Computed values

At the DFT (r2SCAN) level, double perovskite Cs$_2$KBiBr$_6$ shows a calculated E$_g$^dir of 3.866 eV.
According to r²SCAN+D3(BJ), HOF (P212121) has a calculated E$_g$^dir of 4.037 eV.
At the mTASK level, AuCl$_3$ (P2$_1$/c, No. 14) (+0.5% biaxial strain parallel to (001)) shows a calculated E$_g$^dir of 2.160 eV.
According to r²SCAN+D3(BJ), trigonal Se (P3121) (remark: doubtful: it relaxed to a cell whose proportions differ from the given one's by over 8%) has a calculated E$_g$^dir of 1.283 eV. When it is measured, the smallest direct gap is 1.95 eV (at an unstated temperature).
According to PBE0@PBE, BaAl2ZrO6 (R32) has a calculated E$_g$^dir of 5.697 eV.
According to HSE06+D3, C$_{22}$H$_{24}$S$_2$ (P$\bar{1}$, No. 2) (at p = 3 GPa) has a calculated E$_g$^dir of 3.279 eV.
At the DFT (LDA) level, wurtzite GaAs shows a calculated E$_g$^dir of 0.449 eV. Experimentally, GaAs (zincblende, F-43m) has a band gap of 1.43 eV.
According to DFT (r2SCAN), CaGa4O7 (C2/c) (+3% shear strain between [100] and [010]) (remark: doubtful: the cell may not be fully relaxed) has a calculated E$_g$^dir of 3.256 eV.
At the hybrid DFT (HSE06) level, Cu$_3$TaS$_3$Te (R3m, No. 160) (+2% [1$\bar{1}$00] uniaxial strain) shows a calculated E$_g$^dir of 3.128 eV, an orientationally averaged effective hole mass (harmonic average) of 0.622 m0, a strain energy of 1.135 meV/atom and a uniaxial tensile stress (negative in compression) of 1.035 GPa.
According to hybrid DFT (HSE06), Cd2SiGeP3As (P1) has a calculated E$_g$^dir of 1.909 eV.
According to hybrid DFT (HSE06), Cs$_2$CaZn$_2$S$_4$ (C2/m, No. 12) has a calculated E$_g$^dir of 3.590 eV.
According to HSE06+D3(BJ), MoF$_6$ (Pnma, No. 62) (-0.75% [001] uniaxial strain) has a calculated E$_g$^dir of 5.791 eV.
According to DFT-PBEsol, Ba$_3$GeO$_5$ (P$\bar{4}$3m, No. 215) has a calculated E$_g$^dir of 2.385 eV.
According to hybrid DFT (HSE06), GaAl$_3$P$_3$As (R3m, No. 160) has a calculated E$_g$^dir of 1.979 eV, an orientationally averaged effective hole mass (harmonic average) of 0.294 m0, a G$_{Hill}$ of 50.41 GPa, a Young's modulus (Voigt–Reuss–Hill average) of 126.5 GPa, an elastic tensor component C$_{11}$ of 162.1 GPa and an elastic tensor component C$_{12}$ of 52.75 GPa.
According to RS-DDH, C$_2$H$_6$N$_4$Se$_2$ (P2$_1$/c, No. 14) has a calculated E$_g$^dir of 2.958 eV.
According to DFT (LDA), InF$_3$ (R$\bar{3}$c, No. 167) (+1.5% biaxial strain parallel to (0001)) has a calculated E$_g$^dir of 4.298 eV. In experiments on unstrained InF3 (R-3c), the band gap is 8.2 eV.
According to DFT (LDA), octafluoronaphthalene (C$_{10}$F$_8$) (at p = 1.5 GPa) has a calculated E$_g$^dir of 2.910 eV.
According to DFT-PBEsol, m-ZrO$_2$ (strained +4.5% in shear between [100] and [010]) has a calculated E$_g$^dir of 3.621 eV. In experiments on unstrained ZrO2 (monoclinic, P21/c), the smallest direct gap is 5.3 eV (electron energy loss spectroscopy).
According to DFT (r2SCAN), Cu$_4$Al$_2$InBS$_8$ (C2, No. 5) (+0.5% biaxial strain parallel to (001)) has a calculated E$_g$^dir of 1.764 eV.
At the hybrid DFT (HSE06) level, Y$_2$ScGaN$_4$ (Cmmm, No. 65) shows a calculated E$_g$^dir of 1.679 eV.
According to DFT-PBEsol, MgZnSc$_4$Se$_8$ (F$\bar{4}$3m, No. 216) (+0.5% biaxial strain parallel to (001)) has a calculated E$_g$^dir of 0.417 eV.
According to vdW-DF3-opt1, CdMg$_3$Zn$_4$Se$_8$ (P3m1, No. 156) has a calculated E$_g$^dir of 1.104 eV.
According to HSEsol, C14H14N4O4 (P-1) (at 1 GPa) has a calculated E$_g$^dir of 3.104 eV.
At the DFT (r2SCAN) level, In$_4$Al$_3$P$_4$As$_3$ (R3m, No. 160) (at p = 1.5 GPa) shows a calculated E$_g$^dir of 1.368 eV.